Formula, Symmetry, Case, Theory, Remark, Result, experiment
CaV2S4, Pnma, -, PBEsol, -, magnetization M 0.6 μB per atom, -
AlAsGa4P4, Imm2, -, HSE06, -, lattice constant a 3.892 Å; unit-cell parameter b 3.893 Å; c-axis lattice parameter 27.49 Å; density ρ 4.024 g/cc; average nearest-neighbor distance 2.377 Å; distance from gallium to the closest atom in its first coordination shell 2.371 Å, -
FeRu3, Pmm2, -, PBEsol, -, volume per atom 13 Å3/atom, -
MgPd5Sn, P4/mmm, -, AM05, -, density of states within about 0.2 eV of the Fermi energy 0.608 states/eV per atom, -
CSiSn3, Ima2, pressure: 2 GPa, PBEsol, -, volume per atom 20 Å3/atom, -
Al2BaO6Pb, R-3, -, N12, -, formation energy from the elements -2.3 eV/atom, -
natrochalcite-type Cu2H3O10RbS2, -, with the lattice vectors of KH3Cu2S2O10, LDA+U, -, highest spin moment of any atom 0.683 Bohr magnetons, -
2H-YCuO2, P63/mmc, -, PBEsol, -, formation energy from the elements -2.5 eV/atom, -
Mo3Nb2Ta, I4/mmm, "I4/mmm ordering, 56% unlike pairs", N12, -, density of states within about 0.4 eV of the Fermi energy 0.754 states/eV per atom, -
AuGeInSe4, I-4, -, WC, -, second-order elastic constant C33 50.30 GPa; second-order elastic constant C44 17.35 GPa; ν_VRH 0.323; longitudinal acoustic velocity (polycrystalline average) 3.043 km/s; polycrystalline transverse sound velocity 1.556 km/s; elastic Debye temperature θD 176.0 K, -
NiAs-type MgTe, P63/mmc, -, LDA (VWN), -, theoretical energy gap 0.8 eV, MgTe (F-43m): band gap = 3.67 eV (2 K)
MnPdGa2, P4/mmm, -, WC, not the ground state, magnetization M 0.5 μB per atom, -
C8H5ClN4, P-1, pressure: 4.5 GPa, MACE-MPA-0+D3(BJ) (machine-learned potential), -, volume per atom 10 Å3/atom, "C8H5ClN4 (P-1) at ambient pressure: volume = 11.48 Å³/atom (187 K, diffraction)"
TaNb2Se6H3, Cm, Cm order with 33% unlike pairs, r2SCAN+D3(BJ), -, formation energy from the elements -0.9 eV/atom, -
Ag3HfF7, R3m, -, BEEF-vdW, -, median energy of optical transitions 9.503 eV, -
TaPd7, Fm-3m, -, HSE06, -, density of states within about 0.2 eV of the Fermi energy 0.323 states/eV per atom, -
CoNi2Ga, P4/mmm, -, WC, -, density of states within about 0.2 eV of the Fermi energy 1.075 states/eV per atom; average Fermi velocity 2.086 10⁵ m/s; degree of spin polarisation around EF -67.23 %; highest spin moment of any atom 1.212 Bohr magnetons, -
Hf3Nb, Cmcm, -, MS-B86bl, doubtful, density of states within about 0.2 eV of the Fermi energy 0.990 states/eV per atom, -
CaBi2HfO6, R3, -, PBEsol, -, lowest zone-centre optic mode frequency (negative when imaginary) 76.15 cm⁻¹; average high-frequency dielectric constant 5.657; static refractive index n(0) averaged over directions 2.378; optical anisotropy Δn (ne − no) -0.070, -
Mo2NbNi, R-3m, -, HSEsol, -, density of states within about 0.2 eV of the Fermi energy 0.678 states/eV per atom; average Fermi velocity 5.202 10⁵ m/s, -
C3CsMnN3, Fm-3m, -1.5% uniaxial deformation along [111], PBEsol, -, magnetization M 0.1 μB per atom, -
AgNbPd, I4mm, -, rMS-RPBEl, -, formation energy from the elements 0.0 eV/atom, -
CuFO, C2/m, -, HSE06+D3(BJ), -, magnetization M 0.3 μB per atom, -
Cr2NiO6Ti, R3, -, PET-OMat-S (machine-learned potential), -, volume per atom 10 Å3/atom, -